Computed values

With r2SCAN+D3(BJ), we obtain for C₈H₄N₂ (P2₁/c, no. 14) (at 1.5 GPa) an atomic volume of 10.0 Å³/atom. Experimentally, C8H4N2 (P21/c) at ambient pressure has a volume of 11.77 Å³/atom (293 K, diffraction). Calculations on In₃S₂Te₂ (C2/m, no. 12) with N12 (remark: doubtful: it includes the strain energy of another functional's geometry) yield a formation enthalpy of -0.29 eV/atom. With rSCAN, we obtain for As₂MgO₆ (P3̄1m, no. 162) a formation enthalpy of -1.84 eV/atom. Calculations on BeCN₂ (I4̄2d, no. 122) ((001) biaxial strain, ε = +0.75%) with HSE06+BSE yield a binding energy of the lowest Q = 0 exciton of 1.071 eV, a lowest dipole-allowed exciton energy of 5.013 eV and a refractive index at 589 nm including excitonic effects of 1.974. Calculations on AsGa₆P₄Sb (C222, no. 21) with GGA-PBEsol yield a harmonic average of the effective mass of holes over crystal directions of 0.157 m_e, an arithmetic mean of the Voigt and Reuss shear moduli of 46.14 GPa, an aggregate Young's modulus Y (VRH) of 114.9 GPa, a Poisson's ratio (Voigt–Reuss–Hill average) of 0.245 and an empirically estimated Vickers hardness of 6.966 GPa. Calculations on Mo₂Ti (P6₃/mmc, no. 194) with r²SCAN yield an atomic volume of 16.8 Å³/atom. With GGA-PBEsol, we obtain for CdMnS₂ (Cm, no. 8) ((100) biaxial strain, ε = +0.5%) a CBM effective mass of 0.25 m_e. With HSEsol, we obtain for Au₅Ni₄Pd (Cmmm, no. 65) a magnetic moment of 0.41 Bohr magnetons per atom. With GGA-PBEsol, we obtain for CoCuIn₈Ni₂ (P422, no. 89) a minimum optical phonon frequency ω_min at the Γ point (imaginary modes negative) of 58.80 cm^-1. With optB88-vdW, we obtain for C2Sb2O6S2 (C2/c) (at 6 GPa) an atomic volume of 14.7 Å³/atom. Calculations on TaVPd4Ni2 (C222) with PET-OMat-S (machine-learned potential) yield a bulk modulus B0 of 191 GPa. Calculations on Fe₃Pd₈ (C2/m, no. 12) with SevenNet-l3i5 (machine-learned potential) yield an arithmetic mean of the Voigt and Reuss shear moduli of 41.62 GPa, an aggregate Young's modulus Y (VRH) of 114.4 GPa, a Poisson's ratio (Voigt–Reuss–Hill average) of 0.374, an isotropic aggregate VP of 4.438 km/s, a speed of sound (shear waves, polycrystal) of 1.989 km/s and a θD from the mean sound velocity of 273.2 K.